First-principles data

Task: estimate the HSE03 result for AlB3N4 in Imm2 (at 4.5 GPa).
Answer: computed min. direct gap 3.777 eV

Q: What does PBE+U give for Rb2CrMnF10 in Pmc21?
A: The magnetic moment is 0.0 μB/atom.

Task: estimate the PBEsol result for copper (remark: doubtful).
Answer: bulk modulus 179 GPa
Experiment gives Cu (Fm-3m) a bulk modulus of 137 GPa (fcc, 298 K).

Task: estimate the PBE result for PdNi3 in Cmmm.
Answer: magnetic moment 0.6 μB/atom
In experiments on Ni0.75Pd0.25 (alloy, Fm-3m), the saturation moment per atom is 0.59 μB.

Task: estimate the PBEsol result for SnSiO4 in Pmma.
Answer: conduction-band effective mass 0.48 m_0

Q: What does PET-OMAD-S (machine-learned potential) give for magnesium germanium nitride in R3m?
A: The min. optical phonon freq. at Γ (imag. as negative) is 124.5 1/cm.

Task: estimate the rigid-ion Morse (force field) result for cubic barium zirconate (under uniaxial strain of -2.4% in the [111] direction).
Answer: V/N 15 Å³ per atom
Experimentally, unstrained BaZrO3 (Pm-3m) has a volume of 14.73 Å³/atom (diffraction).

Q: What does vdW-DF2 give for 1T-hafnium diselenide in P-3m1 (remark: without LO-TO splitting)?
A: The highest-frequency Γ mode without LO–TO splitting is 196 1/cm.